* LuNiC2 (space group Amm2, orthorhombic): r2SCAN (remark: the lattice has imaginary phonons at 295 K in one or more functionals) lattice constant a 3.4606 Å, lattice constant b 4.4556 Å, lattice constant c 5.9227 Å [experiment: a = 3.447, b = 4.473, c = 5.979 Å (orthorhombic CeNiC2-type, Amm2 setting, powder XRD, on the paper's own axes)]
* adsorbed layer of C atoms on Si-terminated C54-TiSi2(111), slab cell with a surface area of 1.36 nm²: rev-vdW-DF2 (remark: lies above a mixture of thinner and denser layers in rev-vdW-DF2) work function (2.2 per nm²) 4.76 eV, mean Bader charge per adsorbate (2.2 per nm²) -2.25 e
* a-Si3N4 with 4.3 NH2/nm² and 4.3 NH/nm², reaction N-H* + SiMe3Cl → N-SiMe3* + HCl (SiMe3Cl = chlorotrimethylsilane), in-plane cell area 1.16 nm²: rev-vdW-DF2//r2SCAN+rVV10 (remark: not checked against measurements; its edge-sharing tetrahedra may be unusually reactive; one patch of a glass that a learned potential made; the adsorbed by-product has given its proton to another atom; the slab has a lower form) reaction energy (from the separated reactants to the adsorbed products) -0.61 eV, desorption energy of the gaseous product 0.75 eV
* wurtzite gallium mononitride, B substitutional on Ga paired with a F substitutional on N, charge +2, Cs symmetry, local vibrational mode: the 4th highest of 9: r2SCAN (remark: may lie within the host's longitudinal optical band) share of the mode's kinetic energy (on the defect's B) 0.56, share of the mode's kinetic energy (on an N 1.53 Å from the defect's B, the higher in share of 2 such) 0.12, share of the mode's kinetic energy (on an N 1.53 Å from the defect's B, the lower in share of 2 such) 0.10, share of the mode's kinetic energy (on an N 1.52 Å from the defect's B) 0.10, angle of the motion from the c axis (for the defect's B) 72 degrees
* body-centered cubic columbium, interstitial B diffusion, path: the lowest for long-range travel: r2SCAN (remark: an unconfirmed saddle) migration barrier 0.88 eV
* NO adsorbed on Mo/Si-terminated tetragonal MoSi2(110): rev-vdW-DF2 (remark: this method missed its lab check on binding energies; some starts fell apart, so it may be short-lived) harmonic free energy of adsorption at 10 Pa (200 °C) -1.91 eV, harmonic free energy of adsorption at 10 Pa (300 °C) -1.64 eV, harmonic free energy of adsorption at 10 Pa (400 °C) -1.38 eV
* single-atom F adsorbate on the Rh(211) facet: r2SCAN+rVV10//rev-vdW-DF2 (remark: the same calculation in rev-vdW-DF2 missed its lab check; the slab's lower magnetic state isn't used) adsorption energy (negative if bound) -4.25 eV, formation energy (against HF(g) and H2(g)) -0.58 eV
* dissociation of gaseous PdCl into Pd and Cl atoms: B2GP-PLYP-D3(BJ)//ωB97X-D3(BJ) (remark: not checked against measurements) bond dissociation energy at 0 K 2.76 eV